Formula & Space group & Case & Method & Calculated band gap [eV] & observed \\
\hline
ScAl3N4 & Amm2 & Amm2 order & HSE06 & 4.16 & - \\
alpha-cristobalite GeO$_2$ & - & ε_[110] = -0.8%, uniaxial & GW (G0W0@PBEsol) & 6.00 & unstrained GeO2 (rutile, P42/mnm): band gap = 4.68 eV (10 K, optical absorption) \\
Bi$_3$NbO$_7$ & C222$_1$ & (010) biaxial strain, ε$_∥$ = +2.4%, ε$_⊥$ = 0 & PBEsol & 1.99 & - \\
LuAgSi & P-62m & - & rev-vdW-DF2 & 0.00 & - \\